DFT results

At the r2SCAN meta-GGA level, CuRhAsO6 (P-31c, no. 163) shows a d ln μ/d ln V of the magnetic moment μ of 0.03 and a bulk modulus under hydrostatic loading of 153 GPa. According to r2SCAN meta-GGA, ZrTiGa2 (P4/mmm) has an unscreened Drude plasma frequency ħω_p of 4.18 eV, a lowest plasmon frequency of 15.91 eV, an absorptance averaged over the solar spectrum in the opaque limit of 45 %, a luminous transmittance of a 10 nm thick film of 28 % and an absorptive part ε2 of the interband dielectric function averaged from 800 to 2500 nm of 33. According to r²SCAN+rVV10, CuC5NH5Cl3 (P-1, no. 2) has a cell volume per atom of 12.0 Å³ per atom. When CuC5NH5Cl3 (P-1) is measured, the volume is 12.58 Å³/atom (293 K, diffraction). According to r²SCAN+rVV10, C8H16Cl2O2Pt (C2/c) has a Pt 5d PDOS per atom integrated over occupied states of 8.5, an occupied Pt 5d band centre relative to the VBM of -1.64 eV, a H 1s PDOS per atom integrated over occupied states of 0.7, an occupied H 1s band centre relative to the VBM of -4.89 eV, a C 2p PDOS per atom integrated over occupied states of 2.9 and an occupied C 2p band centre relative to the VBM of -4.83 eV. According to r²SCAN+rVV10 shifted to the HSE06 gap, C12H18S6 (R-3, no. 148) has a direct absorption onset at α = 1 μm⁻¹ of 4.48 eV, a computed excess of the optical onset over the energy gap of 0.00 eV, a direct absorption onset at α = 10 μm⁻¹ of 4.52 eV, a 589 nm absorption coefficient due to k-conserving transitions of 0.00 per μm and a η_max of an ideal 0.5 μm thick solar cell (direct transitions only) of 0.0 %. At the r2SCAN meta-GGA level, VRuAu (P4/nmm, no. 129) shows an ε2^inter(0.5 eV) of 83, an ε2^inter(0.75 eV) of 82, an ε2^inter(1 eV) of 61, an ε2^inter(1.25 eV) of 45, an ε2^inter(1.5 eV) of 35 and an ε2^inter(2 eV) of 39. According to r2SCAN meta-GGA, LaZn3Ga4 (P4/mmm, no. 123) has a computed band gap of 0.00 eV. According to r²SCAN+rVV10, CsNaPdSb2 (Cmcm, no. 63) has a mean atoms-in-molecules (AIM) charge on Cs of 0.69 e, a mean atoms-in-molecules (AIM) charge on Na of 0.83 e, a mean atoms-in-molecules (AIM) charge on Pd of -0.56 e and a mean atoms-in-molecules (AIM) charge on Sb of -0.48 e. At the r2SCAN meta-GGA level, TiTa4W5 (P4/mmm, no. 123) shows a mean atoms-in-molecules (AIM) charge on Ti of 1.19 e, a mean atoms-in-molecules (AIM) charge on Ta of 0.68 e and a mean atoms-in-molecules (AIM) charge on W of -0.78 e. According to r2SCAN meta-GGA, K2Np3O8(TeO3)2 (P-1, no. 2) has an effective mass of electrons of 17.00 m0. At the r²SCAN+U level, manganese pyrovanadate (P21/c, no. 14) shows an effective mass of electrons of 8.70 m0. At the r²SCAN+rVV10 level, Sn4AsTe2Se (P2/m) shows an unscreened Drude plasma frequency ħω_p of 4.12 eV, a lowest principal unscreened plasma frequency of 3.91 eV, a lowest plasmon frequency of 15.30 eV, a LSPR quality factor −ε′/ε″ (λ = 633 nm) of 0.36, an absorptance averaged over the solar spectrum in the opaque limit of 33 % and a luminous transmittance of a 10 nm thick film of 11 %. At the r2SCAN meta-GGA level, CuMnFeS4 (P4122, no. 91) shows a modulus of the manganese nuclear quadrupole coupling e²Qq/h of 2.61 MHz, a highest ν_NQR(Mn) of 0.782 MHz, a principal EFG component Vzz at the Fe site of -0.36 ×10²¹ V/m² and a η of the EFG at Fe of 0.36. At the r2SCAN meta-GGA level, La3YPt4 (P-1, no. 2) shows a Fermi-level density of states g(EF) in the presence of SOC of 0.69 per eV per atom and a cohesive energy per atom with spin-orbit coupling (SOC) of 5.77 eV atom⁻¹. At the r²SCAN+rVV10 level, C26H34O8 (P1, no. 1) shows a formation energy per atom of -0.28 eV atom⁻¹. According to r2SCAN meta-GGA, Rh5Pt4 (I4/mmm, no. 139) has a ρ × λ (worst axis) of 4.63 ×10⁻¹⁶ Ω m² and a degree of spin polarization of the current of 8 %.